Calculated properties

At the DFT (PBEsol) level, ordered Ba0.25Sr0.75O (space group Cmmm) shows an energy of formation of -2.74 eV per atom.

At the DFT (PBEsol) level, FeGeMn (space group Pmmn) shows a calculated band gap of 0.00 eV.

According to DFT (PBEsol), Mo5Ni4 (space group I4/mmm) (+2% uniaxial strain along [110]) has a density of states within about 0.2 eV of the Fermi level of 0.940 states/eV per atom, an energy relative to the unstrained cell of 2.701 meV/atom and a uniaxial stress, positive in tension of 3.123 GPa.

At the hybrid DFT (HSE06) level, AgGaO4Zn2 (space group I-42m) (at 8 GPa) shows a calculated band gap of 1.67 eV.

At the DFT (r2SCAN) level, GaLiPtZr (space group F-43m) shows a median energy of the optical transitions of 3.368 eV.

At the hybrid DFT (HSE06) level, Pt4S6SeTe (space group P3m1) (remark: doubtful: it includes the strain energy of another functional's geometry) shows an energy of formation of -0.39 eV per atom.

At the DFT (r2SCAN) level, AgLuS2 (space group I41md) (at 1.5 GPa) shows a mean electron mass of 0.28 electron masses.

At the DFT (PBEsol) level, TiNbCu4Al2 (space group P4/mmm) (+1% biaxial strain in the (001) plane) (remark: doubtful) shows an energy relative to the unstrained cell of 0.870 meV/atom.

At the rev-vdW-DF2 level, Hg2O4S (space group P2/c) (-2.4% uniaxial strain along [010]) shows an energy relative to the unstrained cell of 0.879 meV/atom and a uniaxial stress, positive in tension of -0.567 GPa.

At the PET-OMat-S (machine-learned potential) level, Ag2AuGa4 (space group C2/m) shows a volume of 19.0 Å³ per atom.

According to MS-PBEl, LaTaO4 (space group Cmc21) (remark: doubtful: it includes the strain energy of another functional's geometry) has an energy of formation of -3.17 eV per atom.

At the mBJ level, CaO8SrY4 (space group F-43m) (-0.8% biaxial strain in the (001) plane) shows a calculated smallest direct gap of 5.725 eV.

At the v2-sregTM level, B2Mn6Si (space group Immm) shows a density of states within about 0.4 eV of the Fermi level of 1.077 states/eV per atom.

At the DFT (PBEsol) level, ordered Ti0.5Hf2.5Ta2 (space group P4/mmm) shows a density of states within about 0.2 eV of the Fermi level of 1.663 states/eV per atom, a shear modulus (Hill average) of 28.86 GPa, a Young's modulus (Hill average) of 80.80 GPa, an elastic constant C11 of 154.1 GPa, an elastic constant C12 of 120.2 GPa and an elastic constant C13 of 127.7 GPa.

According to r2SCAN+rVV10, NbSe4Zr (space group P2/m) has a mean distance from the Nb site to its 6 nearest neighbours of 2.620 Å.

According to PET-OMat-S (machine-learned potential), Cs2F6KTi (space group Fm-3m) (-0.75% biaxial strain in the (111) plane) has a volume of 19.7 Å³ per atom. Measurements on unstrained Cs2F6KTi (Fm-3m) find a volume of 18.93 Å³/atom (diffraction).

According to DFT (LDA), C20H20S2 (space group P-1) (at 2 GPa) (remark: doubtful) has a mean electron mass of 2.30 electron masses.

According to DFT (PBEsol), Rh2SnU2 (space group P4/mbm) (+3% biaxial strain in the (001) plane) has a net moment of 0.48 μB per atom.

According to r2SCAN+SOC, In4PdSc5 (space group P4/mmm) (remark: doubtful: the average over energy may be far from the value at the Fermi level itself, and can even change the other way) has a density of states within about 0.2 eV of the Fermi level of 0.716 states/eV per atom.

At the r2SCAN+rVV10 level, Co6NbTi5 (space group Cmmm) shows a net moment of 0.54 μB per atom.

According to DFT (PBEsol), Heusler-type Mn3Si (+0.5% biaxial strain in the (001) plane) (remark: doubtful) has a net moment of 0.27 μB per atom.

At the r2SCAN+D3(BJ) level, Bi2S4Sr (space group R-3m) (on the lattice of CaBi2S4) shows an elastic constant C33 of 65.69 GPa, an elastic constant C44 of 32.18 GPa and a Poisson's ratio (Hill average) of 0.274.

At the DFT (PBEsol) level, Au4CaSn4Sr (space group P4mm) shows an energy of formation of -0.55 eV per atom.

At the hybrid DFT (HSE06) level, β-Li3O4Ta (at 5 GPa) shows a calculated band gap of 6.11 eV. Experiment gives Li3O4Ta (C2/c) at ambient pressure a smallest direct gap of 4.85 eV (diffuse reflectance).